Simulation summary

HMg2P in R-3m / r2SCAN meta-GGA (remark: without LO-TO splitting) / highest-frequency Γ mode without LO–TO splitting: 783 1/cm
Si5Sn in P3m1 / PET-OMAD-S (machine-learned potential) (remark: without LO-TO splitting) / highest-frequency Γ mode without LO–TO splitting: 474 1/cm
NiSbTe in P3m1 / optB88-vdW (remark: without LO-TO splitting) / highest-frequency Γ mode without LO–TO splitting: 216 1/cm
AlCo2Fe in Fm-3m / r2SCAN meta-GGA (remark: without LO-TO splitting) / highest-frequency Γ mode without LO–TO splitting: 362 1/cm
Al5As3Se3 in Pmm2 / PET-MAD-S 1.6 (machine-learned potential) (remark: without LO-TO splitting) / highest-frequency Γ mode without LO–TO splitting: 419 1/cm
AlSCl in P3m1, +1% uniaxial strain along [1-100] / rVV10 (remark: without LO-TO splitting) / highest-frequency Γ mode without LO–TO splitting: 552 1/cm
S3Se2TeZn6 in P-4m2 / r2SCAN meta-GGA (remark: without LO-TO splitting) / highest-frequency Γ mode without LO–TO splitting: 313 1/cm
Ca2OTe in P4/nmm / DFT (PBEsol) (remark: without LO-TO splitting) / highest-frequency Γ mode without LO–TO splitting: 419 1/cm
AuPd2Zn in P4/mmm / HISS (remark: doubtful: it relaxed to a cell whose proportions differ from the given one's by over 8%; without LO-TO splitting) / highest-frequency Γ mode without LO–TO splitting: 208 1/cm
BrCN in Pmmn, at 8 GPa / r2SCAN+D3(BJ) (remark: without LO-TO splitting) / highest-frequency Γ mode without LO–TO splitting: 2267 1/cm [lab value: BrCN (Pmmn) at ambient pressure: highest zone-centre phonon 2190 cm⁻¹ (polycrystal, 78 K, Raman)]
Ir2Mn in Cmmm / r2SCAN meta-GGA (remark: without LO-TO splitting) / highest-frequency Γ mode without LO–TO splitting: 260 1/cm
AgMgRbTe2 in I-4m2, uniaxially strained by -0.5% along [001] / r2SCAN meta-GGA (remark: without LO-TO splitting) / highest-frequency Γ mode without LO–TO splitting: 251 1/cm